δ-AuSn, -1% strain applied along the [1-100] axis by PET-OMAD-S (machine-learned potential) -> energy relative to the unstrained cell 0.496 meV/atom, uniaxial stress, positive in tension -0.656 GPa
Mg2STe (space group #156) by DFT-PBEsol -> formation energy -1.06 eV/atom
iron(II) bromide, 2D sheet by DFT-PBEsol -> lattice constant a 3.623 Å, mean distance to the nearest neighbour 2.572 Å, height between the outermost atoms 2.992 Å, shortest distance from Fe to its first shell of neighbours 2.572 Å, longest distance from Fe to its first shell of neighbours 2.572 Å
GeSb2SeTe3, sheet, -1% uniaxial strain along a shortest lattice vector by DFT-PBE (remark: doubtful) -> electron affinity 5.12 eV
Mo2SeTe3 (space group #6), ε_biax = +2% in the (001) plane, all other strains zero by r²SCAN+D3(BJ) -> density of states within about 0.4 eV of the Fermi level 0.333 states/eV per atom, energy relative to the unstrained cell 10.02 meV/atom, mean in-plane stress, positive in tension 3.313 GPa
ZrNbN2 (zirconium niobium nitride) (space group #123), +3.6% (001) biaxial strain by DFT-r2SCAN -> density of states within about 0.2 eV of the Fermi level 0.478 states/eV per atom, energy relative to the unstrained cell 51.96 meV/atom, mean in-plane stress, positive in tension 19.15 GPa
InAlN2 (indium aluminum nitride) (space group #8) by DFT-PBEsol -> lowest optical phonon at the zone centre (negative if imaginary) 92.86 cm⁻¹
Y2ZrO5 (yttrium zirconium oxide) (space group #15) by DFT-PBEsol -> lattice constant a 11.72 Å, lattice constant b 5.488 Å, lattice constant c 7.624 Å, density 5.158 g/cm³, mean distance to the nearest neighbour 2.113 Å, β of the conventional cell 113.5 °
TaRe intermetallic (space group #65), uniaxial [010] strain of +1%, laterally clamped by PET-OMat-S (machine-learned potential) -> lowest optical phonon at the zone centre (negative if imaginary) 132.2 cm⁻¹
EuNi2GaSi (europium nickel gallium silicide) (space group #107) by PET-OMat-S (machine-learned potential) -> elastic constant C44 48.92 GPa
Ge2Ga2S5 (space group #164) by SevenNet-l3i5 (machine-learned potential) (remark: doubtful: it includes the strain energy of another functional's geometry) -> formation energy -0.35 eV/atom
Hg2SeTe (space group #160) by PET-OMAD-S (machine-learned potential) -> lowest optical phonon at the zone centre (negative if imaginary) 14.97 cm⁻¹
InScZnO4 (indium scandium zinc oxide) (space group #160), -1.6% (11-20) biaxial strain by DFT-PBEsol -> volume 12.4 Å³/atom
tungsten disulfide (space group #194), lattice parameters set to WSe2 values by rVV10 -> calculated band gap 0.55 eV; vs lab value: WS2 (layered van der Waals crystal, P63/mmc): band gap 1.4 eV (300 K, ionic liquid-gated ambipolar transistor transfer curves)
Sc2InBN4 (space group #65) by DFT-PBE -> lowest optical phonon at the zone centre (negative if imaginary) -630.6 cm⁻¹
CdMgO2 (cadmium magnesium oxide) (space group #166) by DFT-PBEsol -> volume 11.1 Å³/atom